Calculated properties

| Formula | Space group | System | Method | Remark | V/N [Å^3/atom] | experimental value |
|---|---|---|---|---|---|---|
| Co3Ge2Te2 | R-3m, #166 | - | PBEsol | - | 16.2 | - |
| Ti7InN2 | Fm-3m | - | AM05 | - | 14.2 | - |
| Ca2LaIn9 | I4/mmm, #139 | I4/mmm configuration, 56% heteroatomic pairs | MACE-MPA-0 (machine-learned potential) | - | 26.9 | - |
| C26H8I2F14N2O4 | P-1, #2 | - | LDA | - | 10.9 | - |
| ordered PtS1.6Se0.4 | P-3m1, #164 | +1% uniaxial strain parallel to [1-100] | r2SCAN+D3(BJ) | - | 19.0 | - |
| ZrSeTe | P21/m, #11 | - | r2SCAN+D3(BJ) | - | 28.7 | - |
| HfRuGa2 | Cmcm, #63 | - | SevenNet-0 (machine-learned potential) | doubtful: it relaxed to a cell whose proportions differ from the given one's by over 8% | 16.4 | - |
| ordered Ba0.5Sr0.5HgSb | P-3m1, #164 | - | PET-MAD-S 1.6 (machine-learned potential) | - | 32.0 | - |
| YCuC | P42/mmc, #131 | - | PET-OMat-S (machine-learned potential) | - | 15.9 | - |
| C6F6 | P21/c, #14 | - | rVV10 | - | 11.8 | C6F6 (I41/a): volume 12.62 Å³/atom (125 K, diffraction) |
| Sr2In | P-62m, #189 | - | PET-OMAD-S (machine-learned potential) | - | 38.7 | - |
| Au3TaTe4 | P-42m | - | MACE-MPA-0 (machine-learned potential) | doubtful: it relaxed to a cell whose proportions differ from the given one's by over 8% | 31.2 | - |
| AuAg2Sn4 | C2/m, #12 | (001) plane strained biaxially by +1.5% | PBEsol | - | 23.1 | - |
| cubic titania | Fm-3m, #225 | - | LDA+U | - | 8.9 | TiO2 (P42/mnm): volume 10.39 Å³/atom (300 K, diffraction) |
| ordered Mg0.6Hg0.4Se | I-4m2, #119 | (001) plane strained biaxially by +0.75% | HSE06 | - | 27.7 | - |
| carbon ditelluride | Ibam, #72 | under an applied pressure of 6 GPa | rVV10 | - | 22.3 | - |
| C16H12S2 | P21, #4 | - | r2SCAN+D3(BJ) | doubtful: the cell isn't fully relaxed | 10.3 | volume 10.77 Å³/atom (300 K, diffraction) |
| ordered In0.5Ga0.5P | P3m1, #156 | (0001) plane strained biaxially by -1.5% | GFN1-xTB (tight binding) | - | 23.6 | - |
| ZnAl2SiN4 | I-42m | - | LDA | - | 10.1 | - |
| ordered WVS0.5Te3.5 | P3m1, #156 | (0001) plane strained biaxially by -1% | rev-vdW-DF2 | - | 23.9 | - |
| MgInMnCl6 | P312 | - | MACE-MPA-0 (machine-learned potential) | - | 25.3 | - |
| pyrite-type lead(IV) oxide | - | (001) plane strained biaxially by -1% | PBEsol | - | 12.9 | unstrained PbO2 (P42/mnm): volume 13.88 Å³/atom (diffraction) |
| SiC7 | Cm, #8 | - | GFN1-xTB (tight binding) | - | 7.0 | - |
| Co3AgAl4 | P4/mmm | at 6 GPa | AM05 | - | 12.0 | - |
| Ti2IrPtNi2Zn2 | P-4m2 | - | PBEsol | - | 13.3 | - |
| Hf2WPt | P4/mmm | - | r²SCAN | - | 18.1 | - |
| CsRhS2 | R-3m, #166 | - | r²SCAN | - | 22.5 | - |
| LiNi2 | Imma, #74 | - | r²SCAN | - | 10.6 | - |
| Sr3Bi2 | R-3c | - | r²SCAN | - | 46.4 | - |
| PbZn4Se5 | I4/mmm, #139 | - | PBEsol | - | 20.6 | - |
| Be2Zn3Se3Te2 | R3m, #160 | - | SevenNet-0 (machine-learned potential) | - | 23.2 | - |
| Nb2WSe6 | C2/m, #12 | - | r2SCAN+D3(BJ) | - | 21.8 | - |